First-principles data

Crystal & Symmetry & experiment & Functional & Result \\
\hline
orthorhombic Tl$_2$Ag$_2$ICl$_3$ & Fmm2, No. 42 & - & r2SCAN+rVV10 & D$_{calc}$ 6.67 g/cm³; E$_{hull}$ (compound itself excluded from the hull) 26 meV atom⁻¹; cohesive energy E$_c$ 2.87 eV atom⁻¹ \\
triclinic Na$_2$Mn(SO$_4$)F$_2$ & P$\bar{1}$, No. 2 & - & r2SCAN meta-GGA & calculated direct band gap 3.99 eV \\
MoTeSe & P-6m2 & - & HSE06 hybrid DFT & calculated electronic band gap 0.79 eV \\
cubic CsAg$_3$TiS$_4$ & P$\bar{4}$3m, No. 215 & - & r2SCAN+rVV10 & D$_{calc}$ 4.24 g/cm³; E$_{hull}$ (compound itself excluded from the hull) 56 meV atom⁻¹; cohesive energy E$_c$ 3.89 eV atom⁻¹ \\
tetragonal KMnVO$_4$ & I$\bar{4}$, No. 82 & KMnVO4 (P21/c): volume 14.10 Å³/atom (293 K, diffraction) & r2SCAN+U & mean atomic volume 17.3 A^3/atom \\
tetragonal RbCoBr$_3$ & I4/mcm, No. 140 & - & r2SCAN+rVV10 & enthalpy of formation -1.15 eV atom⁻¹ \\
NdNiO2 & P4/mmm & - & r2SCAN+U & enthalpy of formation -2.37 eV atom⁻¹ \\
Pt3TeBr4Cl2 & Pm & - & rev-vdW-DF2 & mean atomic volume 27.7 A^3/atom \\